Calculated properties

Ga2NAs in No. 160
functional: DFT (LDA)
computed band gap: 0.00 eV

SnCdO3 in No. 8
functional: HSE06@PBE
computed band gap: 1.85 eV
experiment: SnCdO3 (Pnma): band gap = 3.0 eV (powder)

monoclinic WZnO4
functional: DFT (PBE)
computed band gap: 2.85 eV

GeSi2 in No. 156
functional: DFT (r2SCAN)
computed band gap: 0.75 eV

PdPtNa4 in No. 166
functional: DFT (PBE)
computed band gap: 0.00 eV

bulk Janus 3R-MoSSe
functional: GW (G₀W₀@PBE)
computed band gap: 0.97 eV
experiment: MoSSe (P3m1): optical gap = 1.68 eV (film, 1 layer, photoluminescence)

TaW2Mo2 in Cm
functional: MS2
computed band gap: 0.00 eV

periclase (MgO)
functional: LDA+U
computed band gap: 4.66 eV
experiment: band gap = 7.7 eV (approximate)

CuCoTi2 in No. 123
functional: AM05
computed band gap: 0.00 eV

AlInN2 in No. 33
functional: HSE06@PBE
computed band gap: 2.58 eV
experiment: Al0.5In0.5N (alloy, wurtzite, P63mc): optical gap = 2.56 eV (film, sputtered on sapphire, degenerate n-type 10^20-10^21 cm-3, Burstein-Moss shifted)

AlCd7 in No. 123
functional: RPBE
computed band gap: 0.00 eV

MoWO6 in No. 51, -2% biaxial strain in the (100) plane
functional: DFT (PBE)
computed band gap: 0.21 eV

GaInY2O6 in No. 187
functional: GW (G₀W₀@PBE)
computed band gap: 3.77 eV

AlGa2InO6 in No. 8, +1% uniaxial strain along [010]
functional: HSE06@PBE
computed band gap: 3.97 eV

B2 MgLi, at 1.5 GPa
functional: revPBE
computed band gap: 0.00 eV

ZnMgO2 in No. 156, +2.4% biaxial strain in the (0001) plane
functional: DFT (r2SCAN)
computed band gap: 2.04 eV
experiment: Mg0.5Zn0.5O (alloy): band gap = 4.5 eV (film, metastable solid solution)